DFT results

formula; symmetry; system; functional; calculated electronic band gap [eV]; measured
monoclinic Cs2H2S; C2/c, no. 15; -; B1WC; 3.74; -
tetragonal BeHg4Se5; I-4, no. 82; -2% biaxial strain in the (001) plane; PBE0; 1.14; -
trigonal Sn2Ge7Si3; P3m1, no. 156; +3% shear strain between [1-100] and [11-20]; DFT-LDA; 0.00; -
tetragonal Pt3AuZn4; P4/mmm, no. 123; -; HISS+SOC; 0.00; -
LaAu3B; Pm-3m; -; r2SCAN meta-GGA; 0.00; -
orthorhombic Al4GeHfO10; Amm2, no. 38; at 5 GPa; HSE06 hybrid DFT; 6.11; -
ilmenite-type ZnSnO3; -; -; HSE06 hybrid DFT; 3.42; optical gap = 3.7 eV (at an unstated temperature, by optical absorption)
LuB2C2; I4/mcm; -; HSE06 hybrid DFT; 0.00; LuB2C2 (phase not stated): band gap = 0 eV (a metal, no gap)
orthorhombic Ag2CdGeS2Te2; Fmm2, no. 42; -; SCAN+rVV10; 0.00; -
InAl3As2Sb2; R3m; +1.5% biaxial strain in the (0001) plane; DFT-LDA; 0.45; -
tetragonal CoAl4; I4/mmm, no. 139; +2.25% shear strain between [110] and [001]; HSE06 hybrid DFT; 0.00; -
Pb4CdSTe4; R-3m; at 6 GPa; HSE06 hybrid DFT; 0.58; -
tetragonal Ca3AgIn2; P4/mmm, no. 123; -; r2SCAN+D3(BJ)-ATM; 0.00; -
tetragonal ZrFe2Si2; I4/mmm, no. 139; on the lattice of GdFe2Si2; WC; 0.00; -
tetragonal Mg6CuZn; I4/mmm, no. 139; -; LDA (VWN); 0.00; -
Rh2PdAl3; P4/mmm; -; HSE06 hybrid DFT; 0.00; -